We ran DFT (PBEsol) on trigonal CuZnO2 (P3m1) and found that its average DOS within approximately ±0.4 eV of the Fermi level is 0.701 states/eV per atom.

When TiNbO4 (Cmmm) is calculated with DFT (LDA), the average DOS within approximately ±0.2 eV of the Fermi level is 0.591 states/eV per atom.

We ran PET-MAD-S 1.6 (machine-learned potential) on trigonal TaNbC (P3m1) and found that its formation energy is -0.67 eV per atom.

We ran HSE06@PBE on hexagonal ZrSiC2 (11-20) (P63mc) (thickness t = 8.2 Å) and found that its calculated minimum direct band gap is 1.760 eV.

When Zr substituting for V in Na3VO4 (I-42m) (1 in 4) is calculated with DFT (PBE), the substitutional energy is 1.83 eV.

When monoclinic InGaAlN3 (Cm) is calculated with PET-MAD-S 1.6 (machine-learned potential) (remark: without LO-TO splitting), the highest optical phonon frequency at Γ is 726 cm^-1.

We ran DFT (PBEsol) on neutral antisite Nb on the Pt sublattice (Nb_Pt) in A15 Nb3Pt (Pm-3n) (32-site supercell, μ_Pt at the Pt-rich limit) and found that its formation enthalpy is 2.00 eV.

We ran HSE06@PBE on the (110) face of gallium monophosphide (GaP) (thickness t = 5.8 Å) and found that its conduction band minimum below the vacuum level is 4.82 eV. In experiments on it, the electron affinity is 3.74 eV ((110) face, photoemission ionisation energy less the band gap).

We ran revPBE on L12 Ni3Pt (111) (Pm-3m) (thickness t = 8.4 Å) (remark: doubtful: it includes the strain energy of another functional's geometry) and found that its surface energy per unit area is 1.57 J m⁻².

We ran DFT (r2SCAN) on a neutral W vacancy (V_W) in W2Ni3Si Laves phase (36-site supercell, all Δμ = 0 relative to the elemental phases) and found that its formation enthalpy is 3.06 eV.

We ran DFT (PBE) on orthorhombic GaAl2As3 (Imm2) and found that its cell volume per atom is 23.6 Å^3/atom.

When CaF2-type platinum dialuminide (111) (thickness t = 3.4 Å) is calculated with PW91 (remark: doubtful), the average DOS within approximately ±0.2 eV of the Fermi level is 0.551 states/eV per atom.

We ran DFT (r2SCAN) on monoclinic Cu2Al3 (010) (C2/m) (thickness t = 17.5 Å) (remark: doubtful: it includes the strain energy of another functional's geometry) and found that its surface energy per unit area is 1.17 J m⁻².

When BaPbHf2O6 (I-42m) is calculated with SevenNet-0 (machine-learned potential), the cell volume per atom is 14.5 Å^3/atom.

We ran PBE+D3(BJ) on a 2D slab of monoclinic YBi2SbS6 (Cm) (thickness 1 layer) (remark: doubtful) and found that its VBM depth below vacuum is 5.92 eV.

We ran PET-OMAD-S (machine-learned potential) on hexagonal TaNbN2 (P-6m2) and found that its cell volume per atom is 10.4 Å^3/atom.

When a (0001) film of Zn (about 7 Å thick) is calculated with DFT (PBE), the calculated E_g is 0.00 eV.

We ran SCAN on a neutral Si vacancy (V_Si) (site 1 of 2) in tetragonal GeSi5N8 (I-4) (28-atom supercell) and found that its net μ_spin per cell is 4 μ_B and its highest spin magnetic moment among all atomic sites is 0.554 μ_B.

We ran DFT (PBE) on a neutral Se-on-Te antisite in a sheet of Ga2TeSe (36-atom cell) (remark: doubtful) and found that its conduction band minimum below the vacuum level is 4.37 eV.

We ran DFT (r2SCAN) on monoclinic Al5In3P3As2Sb3 (Pm) and found that its electron band mass is 0.13 m_e.

When a substitutional Sc impurity (Sc_Ti) (11-fold site) in omega-titanium (doped with 5.56% scandium) is calculated with DFT (PBEsol), the average DOS within approximately ±0.4 eV of the Fermi level is 1.152 states/eV per atom.

We ran SevenNet-l3i5 (machine-learned potential) on monoclinic SnSi2GeO8 (C2) and found that its bulk modulus is 14 GPa.

We ran PBE+D3(BJ) on a Cl dopant on a S site (Cl_S) (site 1 of 3) in trigonal Mo2S3Se (P-3m1) (substituted fraction x = 1/18) and found that its substitutional energy is 1.15 eV.

When rhombohedral In2CO (11-20) (R3m) (thickness t = 7.4 Å) is calculated with DFT (PBE), the mean nearest-neighbour distance is 2.150 Å, the height difference between the highest and lowest nuclei in the film is 6.126 Å and the minimum interatomic distance is 2.100 Å.

When rhombohedral GeBi2S2Te2 (R3m) is calculated with DFT (LDA), the C44 is 37.70 GPa and the Poisson's ratio (Hill) is 0.238.

When the (010) surface of Sr2CuO3 (Immm) (7.8 Å film) is calculated with DFT (PBE), the VBM depth below vacuum is 3.61 eV.

When beta-quartz germanium(IV) oxide is calculated with r2SCAN+D3(BJ) (remark: doubtful: it includes the strain energy of another functional's geometry), the formation energy is -1.65 eV per atom. Experiment gives GeO2 (phase not stated) a formation enthalpy of -128.1 kcal/mol (298 K, apparently amorphous form, combustion calorimetry).

We ran DFT (PBE) on a slab cut parallel to the (010) plane of TiVS2 (≈12-Å-thick layer with the outermost Ti substituted by Zr, indices in the ordered crystal's lattice basis) and found that its average DOS within approximately ±0.2 eV of the Fermi level is 0.711 states/eV per atom.

When FeB-type YNi (010) (Pnma) (thickness t = 8.1 Å) is calculated with DFT (r2SCAN) (remark: doubtful: it includes the strain energy of another functional's geometry), the surface energy per unit area is 1.39 J m⁻².

We ran DFT (PBEsol) on tetragonal Zr4CAs4 (100) (I4/mmm) (thickness t = 7.0 Å) and found that its calculated E_g is 0.00 eV.

We ran DFT (PBE) on rhombohedral Mo3W3CoIr (R3) and found that its magnetic moment is 0.20 μB/atom.

We ran DFT (LDA) on tetragonal RuGa3 (100) (P42/mnm) (thickness t = 6.4 Å) and found that its mean nearest-neighbour distance is 2.415 Å, its height difference between the highest and lowest nuclei in the film is 5.051 Å and its minimum interatomic distance is 2.357 Å.